Calculated properties

Task: estimate the HSE06 result for Pb2Zn3S2Se3 (space group Imm2).
Answer: cell volume per atom 27.1 Å³/atom

Task: estimate the HSEsol result for RbCrSe2 (space group R-3m) (spins parallel).
Answer: magnetic moment per atom 0.75 μB per atom

Q: What does AM05 give for KBe4As3 (space group P4/mmm) (remark: without LO-TO splitting)?
A: The highest phonon wavenumber at q = 0 (without LO–TO splitting) is 556 cm^-1.

Q: What does SCAN give for Mn3AuN (space group P-4m2)?
A: The cell volume per atom is 12.9 Å³/atom.

Q: What does LDA give for OsRbOBr4 (space group C2/m, #12) (remark: doubtful: the average over energy may be far from the value at the Fermi level itself, and can even change the other way)?
A: The near-Fermi-level density of states (DOS, window half-width ≈ 0.2 eV) is 0.975 states/eV per atom.

Task: estimate the MACE-MPA-0 (machine-learned potential) result for Tl3HgIr4 (space group P4/mmm, #123).
Answer: second-order elastic constant C44 52.66 GPa, ν (Hill average) 0.396, longitudinal sound velocity vl (polycrystalline) 3.405 km/s, transverse sound velocity vt of the polycrystalline aggregate 1.413 km/s and ΘD (elastic) 181.6 K

Q: What does SevenNet-l3i5 (machine-learned potential) give for FeV2C2 (space group Cmc21, #36)?
A: The compression modulus is 234 GPa.

Task: estimate the HSE06 result for GaBiSeO6 (space group P312, #149).
Answer: GH 73.28 GPa, Young's modulus (Voigt–Reuss–Hill average) 190.6 GPa, second-order elastic constant C11 296.7 GPa, second-order elastic constant C12 137.9 GPa, second-order elastic constant C13 96.23 GPa and second-order elastic constant C33 212.4 GPa

Task: estimate the PBEsol result for ordered Ta1.5Nb0.5O5 (space group Cm, #8).
Answer: calculated Eg^dir 1.880 eV

Q: What does r2SCAN give for AgLi5O4 (space group C2/m, #12)?
A: The median of the optical transition energies is 4.375 eV.

Task: estimate the rev-vdW-DF2 result for AuPO2 (space group Pm, #6) (remark: without LO-TO splitting).
Answer: highest phonon wavenumber at q = 0 (without LO–TO splitting) 1037 cm^-1

Q: What does GAM give for ReSnNb2Se8 (space group Cm, #8) (+1.5% [010] uniaxial strain)?
A: The near-Fermi-level density of states (DOS, window half-width ≈ 0.4 eV) is 0.403 states/eV per atom.

Task: estimate the PBEsol result for Au3Li4Sb (space group I4/mmm, #139).
Answer: lowest optical-branch frequency at the BZ center (negative for an imaginary mode) 49.75 cm^-1

Q: What does PET-OMAD-S (machine-learned potential) give for Zr2V4TaMoGe4 (space group I4mm)?
A: The cell volume per atom is 15.4 Å³/atom.

Task: estimate the r2SCAN result for Pb5Ge4Si7 (space group Pm, #6).
Answer: shortest Pb–neighbor distance in the first coordination shell 2.601 Å and longest Pb bond length in the first coordination shell 3.517 Å

Task: estimate the MS0 result for Fe2SrSe6 (space group P-31m, #162) (at p = 0.5 GPa).
Answer: magnetic moment per atom 0.47 μB per atom

Q: What does PBEsol give for Cu3Co4Ru (space group Pmmm, #47)?
A: The crystal density is 9.756 g cm⁻³, the average nearest-neighbor distance is 2.472 Å, the cell length a is 3.525 Å, the unit-cell edge length b is 3.631 Å, the unit-cell parameter c is 7.013 Å and the avg. NN distance at the Cu site (12 neighbors) is 2.507 Å.

Task: estimate the r2SCAN result for Hg2Zn2S3Te (space group R3m) (-1% biaxial strain in the (11-20) plane).
Answer: cell volume per atom 24.5 Å³/atom

Task: estimate the r2SCAN result for ZnPd2Ba (space group Pmmn, #59) (remark: doubtful).
Answer: near-Fermi-level density of states (DOS, window half-width ≈ 0.2 eV) 0.388 states/eV per atom

Q: What does HSE06+D3(BJ) give for C7H11NO5 (space group P-1) (remark: doubtful: the cell may not be fully relaxed)?
A: The me* is 5.96 m_e.

Task: estimate the r2SCAN result for ordered Sn0.3Ge0.7 (space group I-4m2, #119).
Answer: formation energy from the elements 0.07 eV per atom

Q: What does PBEsol+DMFT give for GeTiSe3 (space group R-3) (at 4.5 GPa)?
A: The calculated bandgap is 0.00 eV.

Task: estimate the MACE-MPA-0 (machine-learned potential) result for Cd4Pb4S7Se (space group P3m1, #156) (remark: without LO-TO splitting).
Answer: highest phonon wavenumber at q = 0 (without LO–TO splitting) 271 cm^-1

Task: estimate the HSE06+BSE result for BiAlO3 (space group C2/m, #12) (+2% biaxial (001) strain at constant perpendicular cell length).
Answer: reflectance (589 nm) 16.73 % and RI at 589 nm 2.384

Q: What does PBEsol give for NiPt2Zr (space group I4/mmm, #139)?
A: The crystal density is 14.90 g cm⁻³, the average nearest-neighbor distance is 2.755 Å, the cell length a is 3.896 Å, the unit-cell parameter c is 7.933 Å and the avg. NN distance at the Zr site (12 neighbors) is 2.772 Å.

Q: What does HSE06 give for Pu2O2Te (space group P-3m1) (remark: doubtful)?
A: The calculated bandgap is 0.00 eV.
Experiment gives Pu2O2Te (I4/mmm) a band gap of 0.65 eV (resistivity against temperature).

Task: estimate the r2SCAN result for MgZn3W4S16 (space group C2).
Answer: me* 0.63 m_e

Q: What does PBE0 give for InAl5As4Sb2 (space group P3m1)?
A: The calculated Eg^dir is 1.040 eV.

Q: What does r²SCANh+SOC give for cubic ZrPbO3?
A: The calculated Eg^dir is 3.113 eV and the median of the optical transition energies is 6.617 eV.

Task: estimate the HSE06 result for Ga2Ni4CdMg (space group Cmmm, #65) (fixed MgCdPt4Ga2 cell).
Answer: near-Fermi-level density of states (DOS, window half-width ≈ 0.2 eV) 0.373 states/eV per atom

Task: estimate the r2SCAN result for Pd6MnTa (space group P-6m2, #187).
Answer: calculated bandgap 0.00 eV

Q: What does PBEsol give for Be2Hg2MgTe5 (space group R3m, #160)?
A: The me* is 0.08 m_e.